Computed values

triclinic NiC2N2S2 (P-1) / LDA+U / largest local magnetic moment (spin contribution) 1.604 Bohr magnetons [measured: NiC2N2S2 (C2/m): ordered moment 1.75 μB (for Ni, 1.5 K, neutron powder diffraction)]
monoclinic magnesium tin telluride (Mg3Sn2Te5) (C2/m) / hybrid DFT (HSE06) / theoretical VBM–CBM gap 0.4 eV
2H-TaSe2 (P63/mmc), +1.12% shear strain between [1-100] and [0001] / N12 / near-Fermi-level density of states (DOS, window half-width ≈ 0.2 eV) 0.807 states/eV per atom
Pd (Fm-3m), -1.6% biaxial strain in the (110) plane / DFT (r2SCAN) / V/N 15 A^3/atom [measured: unstrained Pd (Fm-3m): volume 14.75 Å³/atom (diffraction)]
trigonal intermetallic RhAg (P-3m1) / DFT (r2SCAN) / volumetric mass density 11.35 g/cc / mean NN distance 2.689 angstrom / lattice parameter a 2.767 angstrom / unit-cell edge length c 9.303 angstrom / mean bond length between the Ag site and its 12 nearest neighbours 2.836 angstrom
V3PtN (Pm-3m) / DFT (PBEsol) (remark: without LO-TO splitting) / highest Γ-point phonon frequency 726 cm⁻¹
tetragonal intermetallic Pd4PtAg4 (I4/mmm) / EAM (force field) / wavenumber of the lowest-lying optical phonon at the Brillouin zone centre (negative if imaginary) 91.66 cm⁻¹
hexagonal ZrNbSiC (P-6m2), lattice parameters set to ZrNbAlC values / hybrid DFT (HSE06) / theoretical VBM–CBM gap 0.0 eV